First-principles data

Q: What does r²SCAN give for WNbC2 [P-6m2]?
A: The average volume per atom is 11.0 Å^3/atom.

Q: What does GGA-PBEsol give for B2 NiAl [Pm-3m]?
A: The average volume per atom is 11.7 Å^3/atom.
As measured, it has a volume of 11.96 Å³/atom (diffraction).

Task: estimate the EAM (force field) result for TiAl [P-3m1] (remark: doubtful: it relaxed to a cell whose proportions differ from the given one's by over 8%).
Answer: average volume per atom 17.7 Å^3/atom

Task: estimate the r²SCAN result for HfNbC2 [P4/mmm].
Answer: average volume per atom 11.8 Å^3/atom

Q: What does GGA-PBE give for WSi3C4 [P3m1]?
A: The average volume per atom is 11.3 Å^3/atom.

Task: estimate the BLYP result for half-Heusler YNiSb (pressure: 3 GPa).
Answer: average volume per atom 21.8 Å^3/atom
In experiments on YNiSb (F-43m) at ambient pressure, the volume is 20.96 Å³/atom (diffraction).

Task: estimate the GGA-PBEsol result for wurtzite ZnS (under biaxial strain of +2% in the (0001) plane).
Answer: average volume per atom 19.7 Å^3/atom
When unstrained ZnS (P63mc) is measured, the volume is 19.81 Å³/atom (diffraction).

Task: estimate the SevenNet-l3i5 (machine-learned potential) result for zinc blende BP.
Answer: average volume per atom 11.7 Å^3/atom
In the lab, BP (F-43m) shows a volume of 11.68 Å³/atom (diffraction).

Q: What does GGA-PBEsol give for In2NP [R3m]?
A: The average volume per atom is 20.1 Å^3/atom.

Q: What does r²SCAN give for Ba2GeO4 [I4/mmm]?
A: The average volume per atom is 14.9 Å^3/atom.

Task: estimate the GGA-PBEsol result for cubic HgF2.
Answer: average volume per atom 14.2 Å^3/atom
When it is measured, the volume is 14.17 Å³/atom (diffraction).

Task: estimate the r²SCAN result for IrCuAl2 [P4/mmm].
Answer: average volume per atom 13.2 Å^3/atom

Q: What does PET-OMAD-S (machine-learned potential) give for HgZn2S2Te [P3m1]?
A: The average volume per atom is 24.1 Å^3/atom.

Task: estimate the DFT-LDA result for thiogallate-type CdAl2Se4.
Answer: average volume per atom 24.3 Å^3/atom
Experimentally, it has a volume of 25.20 Å³/atom (diffraction).

Task: estimate the DFT-LDA result for ordered Cd0.5Hg0.5S [P-4m2].
Answer: average volume per atom 24.2 Å^3/atom

Task: estimate the rSCAN result for body-centered cubic Li.
Answer: average volume per atom 21.1 Å^3/atom
In experiments on it, the volume is 21.63 Å³/atom (293 K, diffraction).

Task: estimate the PBE+rVV10L result for B11 TiAg [P4/nmm] (+1.5% biaxial strain in the (001) plane).
Answer: average volume per atom 17.4 Å^3/atom
In experiments on unstrained TiAg (P4/mmm), the volume is 17.17 Å³/atom (diffraction).

Q: What does r²SCAN+rVV10 give for ZnO [F-43m]?
A: The average volume per atom is 11.8 Å^3/atom.
Experimentally, ZnO (P63mc) has a volume of 11.90 Å³/atom (293 K, diffraction).

Q: What does r²SCAN give for WMoCAl [P3m1]?
A: The average volume per atom is 13.1 Å^3/atom.

Task: estimate the PET-OMAD-S (machine-learned potential) result for ordered Mg0.5Cd0.5Se [R-3m].
Answer: average volume per atom 21.4 Å^3/atom

Task: estimate the GGA-PBE result for pyrite FeS2.
Answer: average volume per atom 13.3 Å^3/atom
In the lab, it shows a volume of 13.25 Å³/atom (diffraction).

Task: estimate the GGA-PBEsol result for Al2AsSb [P-4m2].
Answer: average volume per atom 25.9 Å^3/atom

Task: estimate the PET-MAD-S 1.6 (machine-learned potential) result for blue gold (AuIn2) (under biaxial strain of +3% in the (111) plane).
Answer: average volume per atom 24.3 Å^3/atom
Experimentally, unstrained AuIn2 (Fm-3m) has a volume of 22.91 Å³/atom (diffraction).

Task: estimate the GGA-PBE result for cubic BaSnO3.
Answer: average volume per atom 14.6 Å^3/atom
In the lab, it shows a volume of 13.87 Å³/atom (diffraction).

Task: estimate the optB88-vdW result for SrPd2P2 [I4/mmm].
Answer: average volume per atom 18.1 Å^3/atom
When it is measured, the volume is 17.48 Å³/atom (diffraction).

Task: estimate the GGA-PBE result for ordered Mg0.5Zn0.5O [P-4m2] (under biaxial strain of -0.8% in the (100) plane).
Answer: average volume per atom 12.2 Å^3/atom

Q: What does GGA-PBEsol give for CuAu-type NbIr?
A: The average volume per atom is 15.6 Å^3/atom.
In experiments on it, the volume is 15.65 Å³/atom (diffraction).

Task: estimate the PBE+D3(BJ) result for Cd2STe [P-4m2] (+1.5% biaxial strain in the (001) plane).
Answer: average volume per atom 29.8 Å^3/atom

Q: What does DFT-LDA give for D022 TiAl3 [I4/mmm] (under uniaxial strain of +1.6% in the [001] direction)?
A: The average volume per atom is 15.2 Å^3/atom.

Task: estimate the GGA-PBEsol result for ordered Cd0.5Zn0.5Se [P-4m2] (under uniaxial strain of -3% in the [001] direction).
Answer: average volume per atom 25.0 Å^3/atom

Q: What does GGA-PBEsol give for D022 NbAl3 [I4/mmm]?
A: The average volume per atom is 15.7 Å^3/atom.

Task: estimate the r²SCAN result for VMoN2 [Imm2].
Answer: average volume per atom 9.3 Å^3/atom